Simulation summary

monoclinic ordered WS$_{1.5}$Se$_{0.5}$ (space group Cm, monoclinic), (100) in-plane biaxial strain of -1%
functional: PBE0
calculated band gap: 2.05 eV

monoclinic HfPtTe$_4$ (space group P2/m, monoclinic)
functional: r2SCAN+D3(BJ)
shortest Te nearest-neighbour distance: 2.714 Å
maximum distance from Te to its first-shell neighbors: 2.881 Å

MgDy (space group Pm-3m)
functional: LDA (VWN)
net magnetic moment μ: 2.39 μB/atom

GaBP2 (space group P-4m2)
functional: GGA-PBE
average volume per atom: 15.9 Å^3/atom

Ga5AlP4As2 (space group P3m1), -1.6% uniaxial strain along [11-20]
functional: GGA-PBEsol
remark: doubtful: the gap is so narrow that the bands may be inverted
conduction-band effective mass: 0.21 m₀

trigonal Hf$_2$Zr$_3$TiN$_6$ (space group P3m1, trigonal), (0001) in-plane biaxial strain of -3.6%
functional: WC
N(E) within ~0.4 eV of E$_F$: 0.319 states/eV per atom

rhombohedral InAl$_2$BAs$_4$ (space group R3m, rhombohedral)
functional: PET-MAD-S 1.6 (machine-learned potential)
G$_{VRH}$: 38.00 GPa
Hill Young's modulus E$_H$: 96.76 GPa
elastic tensor component C$_{11}$: 118.1 GPa
elastic tensor component C$_{12}$: 44.02 GPa
elastic tensor component C$_{13}$: 39.25 GPa
elastic tensor component C$_{33}$: 163.7 GPa

rhombohedral Hf$_2$Ta$_2$NbC$_5$ (space group R-3m, rhombohedral), (0001) in-plane biaxial strain of -2%
functional: GGA-PBEsol
N(E) within ~0.2 eV of E$_F$: 0.267 states/eV per atom
strain energy E$_s$: 18.41 meV/atom
mean in-plane stress (negative in compression): -13.06 GPa

B3 zinc monoxide
functional: r²SCAN
remark: without LO-TO splitting
highest optical phonon frequency at Γ: 383 1/cm
measured: ZnO (P63mc): highest zone-centre phonon 551.7 cm⁻¹ (single crystal, 10 K, inelastic neutron scattering)

rhombohedral ordered GaTe$_{0.5}$Se$_{0.5}$ (space group R3m, rhombohedral)
functional: PBE0
calculated smallest valence-to-conduction band gap at the same k-point: 1.437 eV
measured: GaTe0.5Se0.5 (alloy, monoclinic, C2/m): band gap 1.8 eV (nanostructure, photoluminescence)

Ge5SiN8 (space group F-43m)
functional: GLLB-SC
remark: doubtful
orientationally averaged effective hole mass (harmonic average): 0.803 m₀

monoclinic TaTiGeSi$_3$ (space group C2, monoclinic)
functional: PET-MAD-S 1.6 (machine-learned potential)
average volume per atom: 14.5 Å^3/atom

tetragonal TaO$_2$F (tantalum dioxide fluoride) (space group P4/mmm, tetragonal), ε_[110] = -0.75%, uniaxial
functional: GGA-PBE
calculated band gap: 1.34 eV
measured: unstrained TaO2F (Pm-3m): optical gap 4.1 eV (powder, diffuse reflectance)

trigonal IrCo$_2$Ni (space group P3m1, trigonal)
functional: PET-OMat-S (machine-learned potential)
remark: without LO-TO splitting
highest optical phonon frequency at Γ: 285 1/cm

CuAl2-type Zr$_2$Ni, (001) in-plane biaxial strain of +0.8%
functional: EAM (force field)
average volume per atom: 17.9 Å^3/atom
measured: unstrained Zr2Ni (I4/mcm): volume 18.47 Å³/atom (diffraction)

cubic HgAl$_2$S$_4$ (space group Fd-3m, cubic)
functional: LDA
remark: doubtful: it includes the strain energy of another functional's geometry
formation enthalpy: -1.00 eV per atom

rhombohedral LiAsNF (space group R3m, rhombohedral)
functional: PBE+D3(BJ)
orientationally averaged effective hole mass (harmonic average): 1.460 m₀
elastic tensor component C$_{11}$: 155.4 GPa
elastic tensor component C$_{12}$: 84.37 GPa
elastic tensor component C$_{13}$: 4.31 GPa
elastic tensor component C$_{33}$: 35.89 GPa

tetragonal TlScF$_4$ (space group P4/mmm, tetragonal), ε_[001] = +3%, uniaxial
functional: GGA-PBEsol
a: 3.985 Å
c: 6.833 Å
density ρ: 4.977 g/cm^3
average nearest-neighbour interatomic distance: 2.188 Å
shortest Sc nearest-neighbour distance: 1.993 Å
maximum distance from Sc to its first-shell neighbors: 1.999 Å

monoclinic Zr$_2$Si$_3$O$_{10}$ (space group C2, monoclinic)
functional: MACE-MPA-0 (machine-learned potential)
remark: without LO-TO splitting
highest optical phonon frequency at Γ: 1025 1/cm

tetragonal LiLaBi$_2$O$_7$ (space group I-4m2, tetragonal)
functional: LDA
density ρ: 7.041 g/cm^3
average nearest-neighbour interatomic distance: 2.117 Å
a: 4.029 Å
c: 19.63 Å
mean distance between the bismuth site and the 5 closest atoms: 2.085 Å

tetragonal MgSnO$_2$ (space group P4mm, tetragonal)
functional: PBE+rVV10L
remark: doubtful
conduction-band effective mass: 0.53 m₀

hexagonal MoSnS$_4$ (space group P-6m2, hexagonal)
functional: PBE+D3(BJ)
formation enthalpy: -0.52 eV per atom

InGa2YN4 (space group P-42m)
functional: GGA-PBEsol
remark: without LO-TO splitting
highest optical phonon frequency at Γ: 641 1/cm

tetragonal ordered ZnS$_{0.5}$Se$_{0.5}$ (space group P-4m2, tetragonal), (001) in-plane biaxial strain of +2.25%
functional: Stillinger-Weber (force field)
strain energy E$_s$: 6.713 meV/atom
mean in-plane stress (negative in compression): 2.210 GPa

tetragonal ordered Hf$_{0.5}$Ti$_{0.5}$O$_2$ (space group P-4m2, tetragonal)
functional: RPBE
remark: doubtful: it includes the strain energy of another functional's geometry
formation enthalpy: -3.01 eV per atom
measured: HfTiO4 (orthorhombic alpha-PbO2 type, disordered, Pbcn): formation enthalpy -2034 kJ/mol (powder, 298 K, oxide-melt solution calorimetry with tabulated oxide enthalpies)

orthorhombic RuCuAl$_4$ (space group Cmmm, orthorhombic)
functional: r²SCAN
average volume per atom: 13.9 Å^3/atom

TaSSe, 2D sheet
functional: GGA-PBE
remark: doubtful
work function Φ: 5.70 eV

monoclinic ScTaO$_4$ (scandium orthotantalate) (space group C2/c, monoclinic)
functional: RPBE
remark: doubtful: it includes the strain energy of another functional's geometry
formation enthalpy: -3.12 eV per atom

hexagonal Li$_4$CuAsF$_3$ (space group P6/mmm, hexagonal), ε_[0001] = +2.25%, uniaxial
functional: GGA-PBEsol
remark: doubtful: the cell may not be fully relaxed
average volume per atom: 12.8 Å^3/atom

Th2Zn17-type Sm2Fe15Al2 (space group R-3m)
functional: GGA-PBE
a: 8.407 Å
c: 12.60 Å

rock-salt LiCl (space group Fm-3m)
functional: PBE+D3
bulk modulus B: 34 GPa
measured: bulk modulus 31.9 GPa (isothermal, static compression)

Ti2Mo2CN3 (space group Imm2)
functional: GGA-PBEsol
a: 2.867 Å
unit cell dimension b: 11.02 Å
c: 4.967 Å
density ρ: 7.229 g/cm^3
average nearest-neighbour interatomic distance: 2.121 Å
shortest N nearest-neighbour distance: 2.106 Å